Task: estimate the r2SCAN+rVV10 result for BiSc2O3F3 (P31m).
Answer: mass density 5.29 g/cc, formation energy with respect to competing phases 55 meV/atom and E_coh 5.83 eV/atom

Q: What does DFT-r2SCAN give for the (100) surface plane of orthorhombic LiBa2InTe3 (Cmce)?
A: The γ_surf is 0.23 J/m2.

Task: estimate the a learned potential, on slabs that it relaxed and DFT didn't result for tetragonal Pt4CdTlB2 (I-42m) (face: (0 0 1)).
Answer: Wulff-averaged surface energy from slabs optimized by a machine learning interatomic potential without DFT relaxation 1.18 J/m2, Wulff area fraction of the main facet family from slabs relaxed with a machine-learning potential but not with DFT 66 %, flatness of the Wulff construction from slabs optimized with a machine-learned interatomic potential and not with DFT 1.76, Wulff shape elongation (MLIP-relaxed slabs, no DFT relaxation) 1, Wulff particle sphericity Ψ (surface slabs relaxed by a machine-learning force field, not DFT) 0.87 and relative area of the {001} form in the equilibrium morphology (slabs optimised with a machine-learning force field, not by DFT) 24 %

Q: What does r2SCANh give for rhombohedral La6Cu7GaO14 (R-3)?
A: The mass density is 5.54 g/cc and the formation energy with respect to competing phases is 76 meV/atom.

Task: estimate the r2SCAN+rVV10 result for the (11-21) surface plane of hexagonal Cs2Au (P6_3/mmc).
Answer: workfunction 1.91 eV

Task: estimate the r2SCAN+D4 result for Ge3MoTe3O2F16 (C2).
Answer: mass density 4.53 g/cc and formation energy with respect to competing phases -1 meV/atom

Task: estimate the r2SCAN+rVV10, against HSE06's band edges result for interstitial H (H_{i}) in trigonal KB5C (P3_1).
Answer: donor energy level below the bottom of the conduction band 0.29 eV, acceptor transition level relative to the valence band maximum 1.95 eV and depth ΔE of the deepest defect level from the closer of E_c and E_v 0.29 eV

Q: What does r2SCAN+rVV10 give for the (001) surface plane of tetragonal HgZn11Ga2Al2S16Cl4 (P-4)?
A: The ionisation energy I at the semilocal level is 8.30 eV and the electron affinity E_ea calculated with a semilocal XC functional is 6.12 eV.

Task: estimate the DFT-HSE06 result for Na7CuMo4O16 (P2/m).
Answer: computed bandgap energy 2.97 eV

Q: What does r2SCAN+U give for tetragonal CaCo2O4 (I4_1/a)?
A: The average volume per atom is 11.1 Å³ per atom.

Task: estimate the r2SCAN+rVV10 result for Sc4RuCl6 (Pbam).
Answer: magnetization M 0.00 μ_B/atom

Q: What does DFT-r2SCAN give for triclinic CaPtSiO5 (P-1)?
A: The formation energy with respect to competing phases is 46 meV/atom.

Task: estimate the DFT-r2SCAN result for orthorhombic ScHf2N2 (Immm).
Answer: magnetization M 0.00 μ_B/atom

Q: What does DFT-r2SCAN give for the (10-10) surface plane of α-BeO?
A: The H2O adsorption energy at a metal or metalloid cation site is -1.13 eV, the NH3 adsorption energy at a metal or metalloid cation site is -1.17 eV and the E_ads(H2O) − E_ads(NH3) on a metal or metalloid ion is 0.05 eV.

Q: What does DFT-r2SCAN give for trigonal AgVTeO6 (P-31c)?
A: The compression modulus is 86 GPa.

Task: estimate the DFT-r2SCAN result for orthorhombic Y3Ge5 (Fdd2).
Answer: E_f -0.77 eV/atom

Task: estimate the r2SCAN+U result for zircon-type ScVO4.
Answer: compression modulus 165 GPa
Measurements on ScVO4 (I41/amd) find a bulk modulus of 178 GPa (zircon, 300 K, high-pressure powder XRD).

Q: What does r2SCAN+D4 give for monoclinic Te6S3O20 (Pm)?
A: The average volume per atom is 14.9 Å³ per atom.

Q: What does DFT-r2SCAN give for tetragonal Y4ScPt3 (I4/mcm)?
A: The average volume per atom is 23.5 Å³ per atom.

Q: What does DFT-r2SCAN give for a neutral Ti vacancy in Rh2TiAl (I4/mmm)?
A: The ΔM_tot per vacancy is 0.00 μ_B.

Task: estimate the DFT-r2SCAN result for KHf2Ta3N6 (P-6m2).
Answer: mass density 11.92 g/cc, formation energy with respect to competing phases 150 meV/atom, E_coh 6.85 eV/atom and density of states at the Fermi level 0.13 per eV per atom

Task: estimate the r2SCAN+rVV10 result for tetragonal In2Te5 (I4/m).
Answer: compression modulus 22 GPa

Q: What does r2SCAN+rVV10 give for monoclinic Ag2HgGeTe3S (Cm)?
A: The E_f is -0.12 eV/atom.

Q: What does DFT-r2SCAN give for Li3Ti3V5Co8Si8 (Pmm2)?
A: The magnetization M is 0.00 μ_B/atom.

Task: estimate the the study of a defect (r2SCAN, against HSE06's band edges) result for Ni substituting for Ti (Ni_{Ti}) in monoclinic ZnInAlTiN4 (Pc).
Answer: defect formation energy at mid-gap under the most favorable growth conditions 3.17 eV

Q: What does DFT-r2SCAN give for monoclinic ZnMo2O4 (C2/c)?
A: The largest atomic magnetic moment is 0.76 μ_B, the saturation magnetisation μ_0M_s is 0.00 T and the FM stabilisation energy against the most favourable competing order is -76 meV per magnetic atom.

Task: estimate the DFT-r2SCAN result for monoclinic W5Re2C7 (C2).
Answer: mass density 15.90 g/cc, formation energy with respect to competing phases 28 meV/atom, E_coh 7.85 eV/atom and density of states at the Fermi level 0.18 per eV per atom

Q: What does DFT-PBEsol give for the (01-11) surface of α-quartz SiO2 (P3221)?
A: The ionization potential (IP) is 8.00 eV.
Measurements on SiO2 (amorphous) find an ionisation energy of 9.4 eV.

Q: What does DFT-HSE06 give for Li3TeF (Pm-3m)?
A: The computed bandgap energy is 3.60 eV.

Q: What does DFT-r2SCAN give for cubic Ca4Ir7As6 (Im-3m)?
A: The E_f is -0.74 eV/atom.

Q: What does the study of adsorption in HSE06+D4 (starting from r2SCAN's structures) give for the (0001) surface plane of trigonal NiPdAl3 (P3m1)?
A: The CO adsorption energy (HSE06+D4) is -1.43 eV.

Q: What does r2SCANh give for orthorhombic Ga16Sn7SiO40 (Pmm2)?
A: The computed bandgap energy is 3.68 eV.